Simulation summary

1T-TiSe2 in P-3m1 was studied in LDA, where its volume equals 20.0 Å³/atom. When TiSe2 (P-3m1) is measured, the volume is 21.60 Å³/atom (diffraction). PdPt3GeSi3 in Pm, no. 6 (+4.5% isotropic strain within the (100) plane) was studied in PBEsol, where its density of states within about 0.2 eV of the Fermi level equals 0.350 states/eV per atom, its energy relative to the unstrained cell equals 46.96 meV/atom and its mean in-plane stress, positive in tension equals 10.11 GPa.